DFT results

SnGe3O8 (P2), +2% uniaxial strain along [001]
functional: GW (G0W0 from PBEsol)
computed energy band gap: 3.14 eV

MgZrSb2 (R-3m), on the lattice of MgZrBi2
functional: LDA
computed energy band gap: 0.00 eV

La2CoSnO6 (Fm-3m), at 5 GPa
functional: LDA
computed energy band gap: 0.00 eV

In2GaAlN4 (P3m1), P3m1 order with 10% unlike pairs
functional: HSE06@PBE
computed energy band gap: 1.15 eV

CuI, sheet, -3% uniaxial strain in its plane, at right angles to a shortest lattice vector
functional: HSEsol
computed energy band gap: 3.28 eV

Sn5Cd3O8 (Cm), on the lattice of Sn5Ge3O8
functional: rVV10
computed energy band gap: 0.00 eV

MgZnO2 (P4/mmm)
functional: PBE
computed energy band gap: 1.73 eV
observed: MgZnO2 (alloy, P63mc): band gap 4.5 eV (film)

SrLaGaO4 (I4mm), +2% uniaxial strain along [110]
functional: PBE0@PBE
computed energy band gap: 6.02 eV

CoInCu (P3m1)
functional: r2SCAN
computed energy band gap: 0.00 eV

thortveitite-type Cd2As2O7
functional: PBEsol
computed energy band gap: 1.62 eV

SnGeO4 (Cmmm)
functional: SCAN
computed energy band gap: 1.68 eV

Cs4LiAgV2O8 (Cm), +3% uniaxial strain along [100]
functional: HSE06
computed energy band gap: 4.65 eV

RbAuSe (Cmcm), +4.5% biaxial strain in the (001) plane
functional: HSE06@PBE
computed energy band gap: 2.56 eV

ScPb2NbO6 (Pmm2)
functional: PBEsol
computed energy band gap: 2.32 eV
observed: ScPb2NbO6 (alloy, Pm-3m): band gap 3.2 eV (optical absorption edge)

ScTaO4 (P-4m2)
functional: PBE
computed energy band gap: 2.64 eV

SbGaN2 (P3m1)
functional: HSEsol
computed energy band gap: 0.35 eV

CrMoO6 (P21/m), -2.25% biaxial strain in the (001) plane
functional: AM05
computed energy band gap: 1.26 eV

Zr3GeO8 (I-42m), +0.8% biaxial strain in the (001) plane
functional: HSE06@PBE
computed energy band gap: 6.01 eV

Au3CuSn4 (P-3m1), +2.4% uniaxial strain along [1-100]
functional: PBEsol
computed energy band gap: 0.00 eV

NaBS2 (P21/c), +2.25% biaxial strain in the (001) plane
functional: HSE06@PBE
computed energy band gap: 3.23 eV

Hf2ZrTiO8 (P2), +0.8% uniaxial strain along [001]
functional: HSE06
computed energy band gap: 4.52 eV

In2PBr, sheet, +2.4% biaxial strain in its plane
functional: HSE06@PBE
remark: doubtful: the k-points may have missed a band edge, or a crossing of bands
computed energy band gap: 0.54 eV

FeTe, sheet
functional: HSE06
computed energy band gap: 0.00 eV

ZrO2 (Pca21), -1.5% biaxial strain in the (001) plane, other dimensions held
functional: LDA
computed energy band gap: 3.86 eV
observed: unstrained ZrO2 (P21/c): band gap 5.5 eV